Computed values

DFT (PBE) predicts that Ti3MoSi3Ge (Pm, monoclinic) has a DOS near EF (about ±0.2 eV) of 0.629 states/eV per atom.
HSE06@PBE gives rubidium niobate (P4mm, tetragonal) (remark: doubtful: the cells may differ in a second way, such as a distortion that only some of them made, so their differences needn't come from the stated change) a calculated band gap Eg of 3.63 eV.
r2SCAN meta-GGA gives hexagonal lanthanum oxysulphide (-2.4% uniaxial deformation along [0001]) a calculated minimum direct band gap of 4.045 eV.
PET-OMat-S (machine-learned potential) gives ThGa2 (P6/mmm) (-1.5% biaxial strain in the (0001) plane) a lowest zone-centre optic mode frequency (negative when imaginary) of 65.29 cm-1.
GLLB-SC gives In3GaP4 (P-43m, cubic) (biaxially strained by -3% in the (001) plane, cell otherwise fixed) a calculated band gap Eg of 2.04 eV. As measured, In0.75Ga0.25P (P63mc) has a band gap of 1.6 eV (nanostructure, 10 K, photoluminescence assigned to band-to-band emission).
HSE06 hybrid DFT gives spinel magnesium thioaluminate ((001) in-plane biaxial strain of +0.5%) a calculated band gap Eg of 3.46 eV. Experiment gives MgAl2S4 (Pnma) an optical gap of 4.33 eV (at 13 K, by optical absorption, on a single crystal).
r2SCAN meta-GGA predicts that SrCaPbTiO6 (I-4, tetragonal) has an average electron effective mass of 0.42 m0.
HSE06@PBE predicts that Ga3AlO6 (R-3, rhombohedral) has a calculated band gap Eg of 5.05 eV. When Al0.5Ga1.5O3 (alloy, monoclinic beta, C2/m) is measured, the band gap is 5.15 eV (film, XPS energy loss onset).
PET-MAD-S 1.6 (machine-learned potential) predicts that Zr4AlN3 (P6_3/mmc, hexagonal) has a formation energy per atom of -1.60 eV/atom.
r2SCAN meta-GGA gives HfSi3O8 (C222) a formation energy per atom of -2.89 eV/atom.
HSE06@PBE predicts that Hf5S2Se8 (P3m1, trigonal) has a calculated minimum direct band gap of 2.121 eV.
SevenNet-l3i5 (machine-learned potential) gives TaSbO5 (Cmmm, orthorhombic) a bulk modulus K of 185 GPa.
DFT (PBEsol) gives Ta5W5N12 (P321, trigonal) an average volume per atom of 10.6 Å^3/atom.
r2SCAN meta-GGA predicts that Cd4S2SeTe (Pmmm) has a formation energy per atom of -0.56 eV/atom.
PBE+D3 predicts that Ga5Al3Se8 (P3m1, trigonal) has an orientationally averaged effective hole mass (harmonic average) of 0.299 m0.
PBE0@PBE predicts that MoSeTe (P-3m1, trigonal) has a calculated band gap Eg of 1.52 eV.